Crystal & Symmetry & System & lab value & Functional & Remark & Highest-frequency Γ mode without LO–TO splitting [cm⁻¹] \\
\hline
NiP & Cmcm & in the MoP lattice & - & HSE06 & without LO-TO splitting & 263 \\
GaLiSSe & I2$_1$2$_1$2$_1$ & (001) plane strained biaxially by +0.75% & - & CHGNet 0.3.0 (machine-learned potential) & without LO-TO splitting & 266 \\
InSb$_2$Sn & Cmmm & in the AuSnSb$_2$ lattice & - & HISS & without LO-TO splitting & 149 \\
powellite (CaMoO$_4$) & - & +1.5% axial strain in the [110] direction & unstrained CaMoO4 (scheelite, I41/a): highest zone-centre phonon = 880 cm⁻¹ (powder, Raman) & r2SCAN & without LO-TO splitting & 893 \\